Ga4AlN5 (space group I-4m2) by PET-OMAD-S (machine-learned potential) -> lattice thermal conductivity (κxx + κyy + κzz)/3 at 300 K 98.01 W m-1 K-1, in-plane (⊥ c) lattice thermal conductivity at 300 K 113.3 W m-1 K-1, isotopically pure lattice thermal conductivity κ_pure at 300 K, averaged over x, y and z 107.9 W m-1 K-1
Si (space group Ia-3) by r2SCAN (remark: doubtful: two programs disagree under PBEsol; metallic, and in good metals electrons carry most of the heat; the lattice part leaves out scattering by electrons, so may be too high) -> lattice thermal conductivity (κxx + κyy + κzz)/3 at 300 K 35.52 W m-1 K-1, isotopically pure lattice thermal conductivity κ_pure at 300 K, averaged over x, y and z 36.70 W m-1 K-1; vs experiment: thermal conductivity 20 W/(m K) (polycrystal, 300 K, measured total)
Bi2O2Se (space group I4/mmm), +1.5% biaxial strain in the (110) plane by PBEsol (remark: doubtful) -> lattice thermal conductivity (κxx + κyy + κzz)/3 at 300 K 1.871 W m-1 K-1, in-plane (⊥ c) lattice thermal conductivity at 300 K 2.346 W m-1 K-1, c-axis phonon thermal conductivity κph at T = 300 K 0.920 W m-1 K-1, isotopically pure lattice thermal conductivity κ_pure at 300 K, averaged over x, y and z 1.877 W m-1 K-1; vs experiment: unstrained Bi2O2Se (I4/mmm): thermal conductivity 1 W/(m K) (polycrystal, 295 K, measured total); unstrained Bi2O2Se (I4/mmm): thermal conductivity 1.74 W/(m K) (single crystal, in the basal plane, 300 K, frequency-domain thermoreflectance), thermal conductivity 0.92 W/(m K) (single crystal, along c, 300 K, frequency-domain thermoreflectance)
CdHgZn6Se8 (space group #156) by r2SCAN (remark: doubtful) -> lattice thermal conductivity (κxx + κyy + κzz)/3 at 300 K 2.540 W m-1 K-1, c-axis phonon thermal conductivity κph at T = 300 K 0.940 W m-1 K-1, isotopically pure lattice thermal conductivity κ_pure at 300 K, averaged over x, y and z 2.652 W m-1 K-1
sphalerite (zinc(II) sulfide), +1.5% [110]/[001] shear strain by r2SCAN -> lattice thermal conductivity (κxx + κyy + κzz)/3 at 300 K 34.67 W m-1 K-1, isotopically pure lattice thermal conductivity κ_pure at 300 K, averaged over x, y and z 39.05 W m-1 K-1; vs experiment: unstrained ZnS (sphalerite, F-43m): thermal conductivity 26.6 W/(m K) (single crystal, 273 K)
ordered CdSe0.125Te0.875 (space group #111) by r2SCAN (remark: doubtful) -> lattice thermal conductivity (κxx + κyy + κzz)/3 at 300 K 4.736 W m-1 K-1, in-plane (⊥ c) lattice thermal conductivity at 300 K 4.781 W m-1 K-1, c-axis phonon thermal conductivity κph at T = 300 K 4.647 W m-1 K-1, isotopically pure lattice thermal conductivity κ_pure at 300 K, averaged over x, y and z 4.787 W m-1 K-1
LiMgAs (space group F-43m) by PET-OMAD-S (machine-learned potential) -> lattice thermal conductivity (κxx + κyy + κzz)/3 at 300 K 8.421 W m-1 K-1, isotopically pure lattice thermal conductivity κ_pure at 300 K, averaged over x, y and z 8.541 W m-1 K-1
Al2NP (space group #26), -2% isotropic strain within the (010) plane by PET-OMat-S (machine-learned potential) -> lattice thermal conductivity (κxx + κyy + κzz)/3 at 300 K 48.54 W m-1 K-1, isotopically pure lattice thermal conductivity κ_pure at 300 K, averaged over x, y and z 48.55 W m-1 K-1